Simulation summary

Crystal  Symmetry  System  observed  Method  Remark  Result
monoclinic CuFe2NaSe4  Cm  -  -  r2SCAN+rVV10  -  largest altermagnetic splitting 0.28 eV; mean altermagnetic splitting 0.075 eV; lead of the best altermagnetic order over the best other 0.3 meV per magnetic atom
Sc2FeH2  I4/mmm  -  -  PBE  -  magnetic moment 0.0 μB per atom
orthorhombic GdNaSe4Si  Pnma  -  -  r2SCAN  -  volume 28 Å³ per atom
cubic AlFe2Ga  Fm-3m  -  -  PBEsol  -  magnetic moment 0.3 μB per atom
monoclinic O6Sr2TeZn  C2/m  -  -  HSE06  -  volume 13 Å³ per atom
tetragonal O7PbW2  I4/mmm  -  -  r2SCAN  -  formation energy -2.0 eV per atom
orthorhombic Br4V  Cmmm  u: 7.0, double counting: following, kelvin: 600  -  PBEsol+DMFT at 600 K with U = 7 eV, paramagnetic  -  paramagnet's gap by DMFT 0.0 eV; mass enhancement by DMFT 3.2; electronic heat capacity coefficient γ by DMFT, per formula unit 61.9 mJ/(mol K²); paramagnet's largest lasting local moment along one axis by DMFT 1.2 μB; largest instantaneous local moment along one axis by DMFT 1.84 μB
monoclinic Mg3Ni2O6  C2  -  -  r2SCAN  -  volume 10 Å³ per atom
cubic MgTlY  F-43m  -  -  HSE06  -  theoretical least direct gap 0.64 eV
hexagonal B4LiMn  P6/mmm  -  -  r2SCAN  -  bulk modulus 141 GPa
AgCrS2  R-3m  -  -  PBE  -  magnetic moment 0.0 μB per atom
orthorhombic BaPdSe3Zr  Cmcm  -  -  HSE06  -  theoretical band gap 0.2 eV
rhombohedral Cl2Ni3O8Se2  R-3m  -  -  the learned potential PET-OMATPES, at its own relaxed structure and not DFT's  -  volume in a learned potential, at its own relaxed structure 15.90 Å³ per atom; formation energy in a learned potential, at its own relaxed structures -0.745 eV per atom; energy above rivals in a learned potential, at its own relaxed structures 145 meV per atom
orthorhombic Ga2NiO4  Imma  -  Ga2NiO4 (alloy, Fd-3m): band gap = 3.8 eV (film, spectroscopic ellipsometry)  PBEsol+DMFT at 600 K, paramagnetic  -  largest instantaneous local moment along one axis by DMFT 1.91 μB; paramagnet's largest lasting local moment along one axis by DMFT 1.9 μB; gap of the paramagnet by DMFT 3.4 eV
orthorhombic GaITe  Pnnm  -  -  r2SCAN  -  volume 38 Å³ per atom
monoclinic F6Na3Ti  P2_1/c  -  -  r2SCAN+U  the magnetic order is undecided  magnetic moment 0.1 μB per atom
stephanite (Ag5S4Sb)  -  -  volume = 21.06 Å³/atom (diffraction)  r2SCAN+rVV10  -  volume 21 Å³ per atom
inverse spinel CuFe2O4  Imma  -  CuFe2O4 (phase not stated): formation enthalpy = -230.69 kcal/mol (single crystal, 298 K)  r2SCAN  -  formation energy -1.3 eV per atom
hexagonal AgIn3Zr5  P6_3/mcm  -  -  r2SCAN  -  volume 22 Å³ per atom
rhombohedral O6Os2Pb  R32  -  -  r2SCAN  -  theoretical band gap 0.6 eV
trigonal Au2BiCs2  P-3m1  -  -  HSE06  -  theoretical least direct gap 1.87 eV
triclinic CrO3V  P1  -  -  r2SCAN+rVV10  -  magnetic moment 0.2 μB per atom
monoclinic As2FeK  Cm  -  -  r2SCAN  -  formation energy -0.4 eV per atom
infinite-layer SrCuO2  P4/mmm  -  -  HSE06  -  magnetic moment 0.0 μB per atom
monoclinic C36F6NaRb5  Pm  spin polarisation off  -  r2SCAN+rVV10  -  formation energy -0.7 eV per atom
trigonal BaNa2Pt2  P-3m1  -  -  PBE  -  formation energy -0.3 eV per atom
tetragonal GeIn2Na2S6  I-42d  compare: mixture  GeIn2Na2S6 (Cc): band gap = 3.17 eV (powder, 298 K, UV-vis diffuse reflectance)  RPBE  -  band gap in RPBE 2.27 eV
tetragonal F4NaTl  I4_1/amd  neutral F vacancy  -  r2SCAN  -  energy of a vacancy of the most electronegative element 2.40 eV; change of the net moment by a vacancy 0.00 μB
orthorhombic C2N2O2S2  P2_12_12  -  -  r2SCAN+D4  -  volume 19 Å³ per atom
cubic CdCl6Cs2Hg  Fm-3m  -  -  r2SCAN+rVV10  -  theoretical least direct gap 1.06 eV
KUVO6  P21/c  -  volume = 15.65 Å³/atom (diffraction)  r2SCAN  -  volume 16 Å³ per atom
orthorhombic CrN2W  Cmcm  -  -  r2SCAN  -  density 10.76 g/cm³; energy above competing phases 48 meV/atom; cohesive energy 5.88 eV/atom; states at Fermi level 0.10 per eV per atom